[GGA-PBEsol] tetragonal CsBr₂F in P4/mmm, No. 123: volume per atom = 32.5 Å³ per atom
[PET-OMat-S (machine-learned potential)] tetragonal zirconia, uniaxially strained by +0.5% along [110]: volume per atom = 11.6 Å³ per atom [experiment: unstrained ZrO2 (P42/nmc): volume 11.13 Å³/atom (diffraction)]
[GGA-PBE] rhombohedral ordered Ta₀.₂₅Nb₀.₇₅Co₂ in R3m, No. 160, -2% isotropic strain within the (0001) plane: volume per atom = 12.3 Å³ per atom
[EAM (force field)] TaW6 in I4/mmm, -0.75% biaxial strain in the (001) plane: volume per atom = 16.0 Å³ per atom
[RPBE] ScAlN2 in P4/mmm, -2% uniaxial strain along [100]: volume per atom = 10.3 Å³ per atom
[PET-MAD-S 1.6 (machine-learned potential)] Ag2InSn in P3m1: volume per atom = 21.7 Å³ per atom
[rev-vdW-DF2] trigonal Ge₂SbGaTe₅ in P3m1, No. 156, -2.4% isotropic strain within the (0001) plane: volume per atom = 27.7 Å³ per atom
[GGA-PBEsol] tetragonal Cu₃PTe₄ in I4̄2m, No. 121, +1% isotropic strain within the (100) plane: volume per atom = 25.2 Å³ per atom
[CHGNet 0.3.0 (machine-learned potential)] CsCl-type CsAu in Pm-3m: volume per atom = 42.9 Å³ per atom [experiment: volume 38.71 Å³/atom (diffraction)]
[PET-OMAD-S (machine-learned potential)] cubic SiS₂ (silicon disulfide) in Pa3̄, No. 205: volume per atom = 15.4 Å³ per atom [experiment: SiS2 (I-42d): volume 21.34 Å³/atom (diffraction)]
[PET-OMAD-S+D3(BJ) (machine-learned potential)] rhombohedral PbSiP₂ in R3m, No. 160: volume per atom = 24.1 Å³ per atom
[DFT-LDA] trigonal TaWS₃Te in P3m1, No. 156: volume per atom = 18.8 Å³ per atom
[optB86b-vdW] rhombohedral ordered Hg₀.₅Zn₀.₅Se in R3m, No. 160: volume per atom = 26.3 Å³ per atom
[r²SCAN] Mg2Zn3O5 in Imm2, -1.5% biaxial strain in the (010) plane: volume per atom = 11.6 Å³ per atom
[GGA-PBEsol] orthorhombic HgSnSeTe in Pmm2, No. 25: volume per atom = 27.3 Å³ per atom
[GGA-PBEsol] HfZrSe4 in R-3m, -3% biaxial strain in the (0001) plane: volume per atom = 20.7 Å³ per atom
[GGA-PBE] triclinic ordered In₀.₂₅Ga₀.₂₅Al₀.₅Sb in P1, No. 1, ordered P1 structure with 58% unlike-atom pairs: volume per atom = 31.6 Å³ per atom
[MACE-MPA-0 (machine-learned potential)] tetragonal NbRuPb₂O₆ in P4/mcc, No. 124: volume per atom = 13.3 Å³ per atom
[PBE+U] BaGd2FeSe5 in I4/mcm: volume per atom = 25.6 Å³ per atom
[PET-OMat-S (machine-learned potential)] wurtzite aluminum antimonide: volume per atom = 30.2 Å³ per atom [experiment: AlSb (F-43m): volume 28.86 Å³/atom (diffraction)]
[GGA-PBE] rhombohedral GaIn₂Li₄As in R3̄m, No. 166: volume per atom = 18.3 Å³ per atom
[PET-OMat-S (machine-learned potential)] trigonal CrZr₂Ta₃N₆ in P3m1, No. 156: volume per atom = 11.2 Å³ per atom
[GGA-PBEsol] orthorhombic ordered Sr₀.₂₅Ca₀.₇₅Si₂ in C222, No. 21, uniaxially strained by -2.4% along [010]: volume per atom = 20.6 Å³ per atom
[GGA-PBE] orthorhombic MoNb in Cmmm, No. 65, -3% isotropic strain within the (001) plane: volume per atom = 16.3 Å³ per atom
[PET-OMat-S (machine-learned potential)] hexagonal-diamond germanium: volume per atom = 24.0 Å³ per atom [experiment: Ge (Fd-3m): volume 22.63 Å³/atom (diffraction)]
[SCAN] trigonal ordered CdS₀.₇₅Se₀.₂₅ in P3m1, No. 156: volume per atom = 26.0 Å³ per atom
[AM05] orthorhombic W₃TiN₂ in Imm2, No. 44: volume per atom = 11.8 Å³ per atom
[r²SCAN] trigonal ordered Sn₀.₂₅Ge₀.₂₅Si₀.₅O₂ in P3, No. 143: volume per atom = 17.8 Å³ per atom
[GGA-PBEsol] hexagonal PtHf₃ in P6₃/mmc, No. 194, at 5 GPa: volume per atom = 18.6 Å³ per atom
[GGA-PBE] rhombohedral ordered PbS₀.₅Se₀.₅ in R3̄m, No. 166: volume per atom = 28.4 Å³ per atom
[GGA-PBE] hexagonal close-packed molybdenum: volume per atom = 16.1 Å³ per atom [experiment: Mo (Im-3m): volume 15.58 Å³/atom (diffraction)]
[MACE-MPA-0 (machine-learned potential)] orthorhombic ZrSi (zirconium monosilicide) in Cmmm, No. 65: volume per atom = 18.2 Å³ per atom [experiment: ZrSi (Cmcm): volume 17.49 Å³/atom (diffraction)]